First-principles data

PBE gives ZnLa4HgSe8 [No. 82] (biaxial ε_∥ = +2%, (001) plane) a hole mass (harmonic mean over directions) of 0.793 m_e, an energy relative to the unstrained cell of 4.755 meV/atom and a mean in-plane stress, positive in tension of 1.222 GPa.
SevenNet-0 (machine-learned potential) gives TiPb2TaO6 [Fm-3m] a volume of 13.2 Å³ per atom.
PBEsol predicts that PbSb2O6-type CaSb2O6 [P-31m] has a theoretical smallest direct gap of 2.972 eV.
PET-OMat-S (machine-learned potential) gives GeBiSbSe4 [I-4m2] (at 4.5 GPa) a volume of 25.6 Å³ per atom.
HSE06 predicts that Ag3SBr (silver sulfide bromide) [No. 146] has a theoretical smallest direct gap of 1.723 eV.
PBEsol gives La2MnAlO6 [No. 123] (at 2.5 GPa) a lattice constant a of 3.803 Å, a lattice constant c of 7.548 Å, a density of 6.931 g/cm³, a mean distance to the nearest neighbour of 2.042 Å, a shortest distance from Al to its first shell of neighbours of 1.852 Å and a longest distance from Al to its first shell of neighbours of 1.902 Å.
In experiments on BaCd2P2 (P-3m1) at ambient pressure, a = 4.402 Å (powder, Guinier X-ray diffraction). PBEsol gives BaCd2P2 [No. 164] (at 6 GPa) a lattice constant a of 4.260 Å, a lattice constant c of 7.232 Å, a density of 6.197 g/cm³, a mean distance to the nearest neighbour of 2.683 Å and a mean distance from the Ba site to its 6 nearest neighbours of 3.098 Å.
Experiment gives BiTaO4 (phase not stated) a density of 9.149 g/cm³ (from XRD lattice parameters). PBEsol gives BiTaO4 (bismuth tantalate) [No. 31] a density of 9.005 g/cm³, a mean distance to the nearest neighbour of 2.047 Å, a lattice constant a of 3.212 Å, a lattice constant b of 11.42 Å, a lattice constant c of 4.565 Å and a mean distance from the Bi site to its 5 nearest neighbours of 2.319 Å.
LDA predicts that a nanosheet of ZrMoP2Cl2 has a density of states within about 0.2 eV of the Fermi level of 0.757 states/eV per atom.
PET-OMAD-S+D3(BJ) (machine-learned potential) predicts that K2SrH2Cl2 [No. 123] (at 4 GPa) (remark: without LO-TO splitting) has a top optical phonon of 1631 cm⁻¹.
r2SCAN+D3(BJ) predicts that Li2CO3 (lithium carbonate) [No. 15] (remark: doubtful) has a mean electron mass of 2.75 electron masses.
PBE+D3(BJ) predicts that MgSnO2 [No. 25] (ordered, space group Pmm2, 75% unlike pairs) has an energy relative to the Imma order of 11.90 meV/atom.
PBE gives YTaO4 [Cmmm] (remark: doubtful) a mean electron mass of 0.88 electron masses.
HSE06@PBE predicts that a nanosheet of W2Se3Te (uniaxial ΔL/L_0 = -3% along the in-plane direction orthogonal to a shortest lattice vector) has a theoretical smallest direct gap of 1.983 eV.
When Fe (Im-3m) is measured, the bulk modulus is 168 GPa (α, 300 K). r2SCAN gives bcc Fe [Im-3m] a bulk modulus of 185 GPa.
r2SCAN gives Nb6CN2 [No. 164] (biaxial ε_∥ = -1%, (0001) plane) a strain normal to the (0001) plane of 0.842 %.
PET-OMAD-S (machine-learned potential) predicts that PdAgCuSb [No. 156] has a bulk modulus of 98 GPa.
PBEsol predicts that BaSrHf2O6 [P4/mmm] (remark: doubtful) has a volume of 14.2 Å³ per atom.
r2SCAN gives NbPCl [No. 187] (at 6 GPa) a density of states within about 0.4 eV of the Fermi level of 0.551 states/eV per atom.
PBEsol gives inverse perovskite Ti3InN (uniaxial strain ε = +2.25% along [110]) (remark: without LO-TO splitting) a top optical phonon of 622 cm⁻¹.
PBE predicts that NbWCr2N2 [No. 99] has a density of states within about 0.4 eV of the Fermi level of 0.456 states/eV per atom and an energy relative to the P4/nmm order with 50% unlike pairs of -1.161 meV/atom.
As measured, unstrained Cu2ZnSnS4 (I-4) has a volume of 20.02 Å³/atom (293 K, diffraction). MACE-MPA-0+D3(BJ) (machine-learned potential) predicts that stannite CZTS (uniaxial strain ε = +1.6% along [001]) has a volume of 19.7 Å³ per atom.
In the lab, Ni3Fe (Pm-3m) shows an ordered moment of 3 μB (for Fe, ordered alloy, approximate value, neutron scattering). PBE gives Ni3Fe [No. 139] a density of states within about 0.2 eV of the Fermi level of 0.972 states/eV per atom, a mean Fermi velocity of 2.469 10⁵ m/s, a spin polarisation near the Fermi level of -68.14 % and a largest spin moment on one atom of 2.792 μB.
MACE-MPA-0 (machine-learned potential) gives CoAg [P-6m2] (-1% uniaxial strain along [11-20]) a volume of 14.7 Å³ per atom.
In experiments on GaP (F-43m), the volume is 20.24 Å³/atom (diffraction). LDA predicts that GaP [P63/mmc] has a volume of 23.1 Å³ per atom.
PBE gives HfZrO4 (HZO) [No. 65] a density of 7.144 g/cm³, a mean distance to the nearest neighbour of 2.108 Å, a lattice constant a of 6.903 Å, a lattice constant b of 6.920 Å, a lattice constant c of 3.248 Å and a shortest distance from Zr to another atom of 2.108 Å.
r2SCAN gives Ge2Sc2STe4 [No. 8] a hole mass (harmonic mean over directions) of 0.261 m_e.
PBE predicts that NbW6 [No. 69] (uniaxial strain ε = +0.5% along [001]) has a longest distance from W to its first shell of neighbours of 3.255 Å and a mean transverse strain of -0.146 %.
PBEsol predicts that a nanosheet of W2Te3S has a lattice constant a of 3.400 Å, a lattice constant b of 5.869 Å, a mean distance to the nearest neighbour of 2.552 Å and a height between the outermost atoms of 3.753 Å.
PBEsol predicts that SnZnPF [No. 123] has an energy of formation of -0.71 eV per atom.
WC predicts that fluorite-type titanium hydride (uniaxial strain ε = -2.4% along [111]) has a density of states within about 0.2 eV of the Fermi level of 0.501 states/eV per atom and a mean Fermi velocity of 2.081 10⁵ m/s.
PBE predicts that ZrFe6Si6 [No. 65] (remark: doubtful) has a lattice constant a of 4.898 Å, a lattice constant b of 8.483 Å, a lattice constant c of 7.798 Å, a density of 6.096 g/cm³, a mean distance to the nearest neighbour of 2.426 Å and a shortest distance from Fe to its first shell of neighbours of 2.403 Å.